Computed values

| crystal | symmetry | functional | volume [Å^3/atom] | observed |
|---|---|---|---|---|
| triclinic Cs2NaAs7 | P1 | r2SCAN+rVV10 | 32.3 | Cs2NaAs7 (P21/c): volume 32.60 Å³/atom (200 K, diffraction) |
| SrMgCd2 | Cmcm | GGA-PBE | 28.2 | - |
| orthorhombic Sc2Cr3Si4 | Pnma | GGA-PBEsol | 13.7 | - |
| Mn2Pd4BiSb | R-3m | GGA-PBE | 17.6 | - |
| trigonal Ca2GaAlSi2 | P3m1 | r2SCAN+rVV10 | 21.7 | - |
| cubic ZrOsSb | F-43m | r²SCAN | 21.3 | - |
| AcBiTe | Pnma | r²SCAN | 36.0 | - |
| trigonal Ba2GaSi3 | P3m1 | r²SCAN | 26.0 | - |
| rhombohedral CoSc3O6 | R3 | r2SCAN+rVV10 | 10.7 | - |
| orthorhombic Na2BiSbS4 | Ccc2 | r²SCAN | 23.8 | - |
| Ca2CoTaO6 | R-3 | r2SCAN+U | 11.1 | - |
| rhombohedral KLi2Zn2Si2 | R-3m | r²SCAN | 20.3 | - |
| CaHg2P2 | P-3m1 | r²SCAN | 22.8 | - |
| tetragonal chromium disilicide | I4/mmm | GGA-PBEsol | 11.6 | CrSi2 (P6422): volume 12.02 Å³/atom (diffraction) |
| cubic LiYAl2 | F-43m | r²SCAN | 18.7 | - |
| monoclinic LiLaTi2O6 | C2/m | r²SCAN | 13.0 | - |